r2SCAN meta-GGA run on orthorhombic AuIn2Sn2 (space group #41), ε_biax = +4.5% in the (001) plane, all other strains zero (remark: doubtful) finished: electronic density of states near the Fermi level (within about 0.2 eV) = 0.457 states/eV per atom
DFT (PBEsol) run on rhombohedral LaLuB6C6 (space group #160) finished: volume per atom = 9.6 Å3/atom
PET-OMat-S (machine-learned potential) run on rhombohedral CdZn4S5 (space group #160), under uniaxial strain of +2% in the [0001] direction finished: volume per atom = 21.5 Å3/atom
PET-MAD-S 1.6 (machine-learned potential) run on cubic YP (space group #225) finished: GH = 59.78 GPa, E_VRH = 143.9 GPa, elastic stiffness coefficient c11 = 201.6 GPa, elastic stiffness coefficient c12 = 20.76 GPa, elastic stiffness coefficient c44 = 45.05 GPa, Poisson's ratio νH in the Hill approximation = 0.204
DFT (PBE) run on rh-In2O3, (0001) in-plane biaxial strain of +2% finished: strain energy Es = 9.031 meV per atom, half-trace of the in-plane stress tensor (compression negative) = 5.571 GPa
GW (G0W0@PBE) run on wurtzite BN, (10-10) in-plane biaxial strain of +1.6% finished: calculated direct gap Eg,dir = 10.11 eV [observed: BN (hexagonal (h-BN), P63/mmc): smallest direct gap = 6.4 eV (film, 300 K, photocurrent spectroscopy)]
DFT (PBE) run on Pb2SeTe (space group R-3m), +0.5% biaxial strain in the (0001) plane finished: volume per atom = 32.6 Å3/atom
DFT (PBE) run on MoAl2 (space group P4/mmm), +1.5% biaxial strain in the (001) plane, other dimensions held finished: nearest-neighbor distance averaged over all atoms = 2.696 Å, shortest Mo–neighbor distance in the first coordination shell = 2.696 Å, longest Mo–X distance (X = first-shell neighbor) = 2.760 Å
DFT (PBEsol) run on alpha-GeTe, under uniaxial strain of +1.2% in the [0001] direction finished: mean ε_trans = -0.265 %
DFT (PBE) run on rhombohedral MgFeO2 (space group #166) finished: volume per atom = 9.7 Å3/atom
RPBE run on orthorhombic Pb2HfTiO6 (space group #25) finished: calculated direct gap Eg,dir = 2.428 eV
revTPSS run on Ru3IrO8 (space group C2/m) finished: calculated band-gap energy = 0.00 eV
PET-OMat-S (machine-learned potential) run on orthorhombic Zr2MoRu3Si3 (space group #38), under uniaxial strain of +2% in the [100] direction finished: volume per atom = 15.5 Å3/atom
WC run on monoclinic HfTi5C2N2 (space group #5) finished: electronic density of states near the Fermi level (within about 0.2 eV) = 0.768 states/eV per atom
DFT (PBEsol) run on tetragonal Pt2LiIn (space group #123) finished: (ρλ)_avg over directions = 10.26 10⁻¹⁶ Ω m², bulk resistivity × MFP, basal plane = 11.35 10⁻¹⁶ Ω m², bulk resistivity × MFP, c direction = 8.605 10⁻¹⁶ Ω m², Poisson's ratio νH in the Hill approximation = 0.317, longitudinal wave speed cL in a polycrystal = 4.131 km/s, S-wave velocity of the polycrystalline material = 2.141 km/s
DFT (PBE) run on InGaSnO5 (space group P2/m), -3% biaxial strain in the (001) plane finished: calculated band-gap energy = 1.45 eV
revPBE run on orthorhombic ScTaNb2Mn2 (space group #44), pressure: 10 GPa finished: electronic density of states near the Fermi level (within about 0.2 eV) = 0.713 states/eV per atom
PET-OMat-S+D3(BJ) (machine-learned potential) run on Ba3SrO4 (space group Pm-3m), +0.75% shear strain between [110] and [001] finished: strain energy Es = 0.148 meV per atom, τ_shear = 0.284 GPa
SevenNet-0 (machine-learned potential) run on monoclinic Mn2STe (space group #11), under uniaxial strain of -1.6% in the [001] direction finished: volume per atom = 20.4 Å3/atom
WC run on tetragonal ScGaY2N4 (space group #111) finished: calculated band-gap energy = 0.49 eV
DFT (PBE) run on tetragonal YSi2NbO8 (space group #82) (remark: doubtful: the k-points may have missed a band edge, or a crossing of bands) finished: CBM effective mass = 4.48 m_e
PBE+D3(BJ) run on trigonal SnSSe (space group #156) finished: incompressibility = 34 GPa
r2SCAN meta-GGA run on SiO2 (space group P6422), +1.5% uniaxial strain along [1-100] finished: length of lattice vector a = 5.117 Å, cell length c = 5.501 Å, ρ_calc = 2.420 g/cc, nearest-neighbor distance averaged over all atoms = 1.610 Å, shortest O–neighbor distance in the first coordination shell = 1.608 Å, longest O–X distance (X = first-shell neighbor) = 1.612 Å [observed: unstrained SiO2 (β-quartz, P6222): a = 5.01, c = 5.47 Å, density = 2.533 g/cm³]
r2SCAN meta-GGA run on HfW2TiO8 (space group Cmm2), +1.5% biaxial strain in the (001) plane finished: electronic density of states near the Fermi level (within about 0.4 eV) = 0.348 states/eV per atom
rSCAN run on Sn2GeSi (space group Pmm2), +0.75% biaxial strain in the (100) plane finished: electronic density of states near the Fermi level (within about 0.2 eV) = 0.039 states/eV per atom
PET-OMAD-S (machine-learned potential) run on monoclinic GeSi3O8 (space group #5), (001) in-plane biaxial strain of +1.2% finished: volume per atom = 15.1 Å3/atom
rev-vdW-DF2 run on monoclinic Ge4SSe3 (space group #6), (001) in-plane biaxial strain of -1% finished: strain energy Es = 1.570 meV per atom, half-trace of the in-plane stress tensor (compression negative) = -1.039 GPa
DFT-LDA run on hexagonal AlBN2 (space group #189), pressure: 2 GPa finished: calculated direct gap Eg,dir = 2.368 eV
WC run on L12 TaRh3 (space group Pm-3m) finished: electronic density of states near the Fermi level (within about 0.2 eV) = 0.530 states/eV per atom, mean Fermi velocity ⟨vF⟩ = 5.321 10⁵ m/s
DFT (PBE) run on Sr2TiTaSe6 (space group P4/mmm) finished: spin polarization P close to the Fermi level = 10.25 %, maximum site-projected spin moment = 0.141 μB
DFT-LDA run on Ca2HfZrO6 (space group P4/mmm) finished: CBM effective mass = 0.49 m_e
HSE06 hybrid DFT run on HfZrSnS6, sheet, in-plane εxx = εyy = +1.2% finished: calculated direct gap Eg,dir = 1.914 eV